Simulation summary

ordered Na1.75Li0.25O [P-43m] by LDA => highest zone-centre vibration of the computed cell 398.0 cm⁻¹
HfTa2W3 [Cmm2], on the lattice of TiTa2W3 by r²SCAN => resistivity at 300 K 28 μΩ cm
La4Ga2Al4SnGe [Imm2] by LDA => formation energy -0.7 eV/atom
Zr2Sb [P4/nmm] by HSEsol => theoretical band gap 0.0 eV
In4Al3P6Bi [Cm] by TASK (remark: doubtful) => hole mass (harmonic mean over directions) 0.290 m_e
TlHGeF6 [P1] by GGA-PBEsol => density 4.604 g/cm³, mean distance to the nearest neighbour 1.670 Å, mean distance from the Ge site to its 6 nearest neighbours 1.837 Å
Mo3Ni2 [C2/m] by EAM (force field) => shear modulus (Hill average) 76.07 GPa, Young's modulus (Hill average) 196.6 GPa, Poisson's ratio (Hill average) 0.292, longitudinal speed of sound in a polycrystal 5.246 km/s, transverse speed of sound in a polycrystal 2.844 km/s, elastic Debye temperature 389.2 K
RhCu [P4/nmm] by LAK => formation energy 0.0 eV/atom
zinc selenide (ZnSe) [P3m1] by GGA-PBEsol (remark: without LO-TO splitting) => highest zone-center phonon 244 cm-1 [experiment: ZnSe (zinc blende, F-43m): highest zone-centre phonon = 205 cm⁻¹ (powder, 300 K, Raman scattering)]
LuScSe2 [R-3m] by HISS => theoretical band gap 0.0 eV
AgIn2BiI6 [R3] by GGA-PBEsol => volume 40 Å³/atom
MoTiSe2Te2 [P2/m] by PBEsol+DMFT => theoretical band gap 0.0 eV